DFT results

In experiments on PdCoO2 (R-3m), the band gap is 0 eV (delafossite, metallic, no gap). Within PBEsol+U, delafossite PdCoO2 (space group R-3m) is found to have a calculated band gap of 0.0 eV.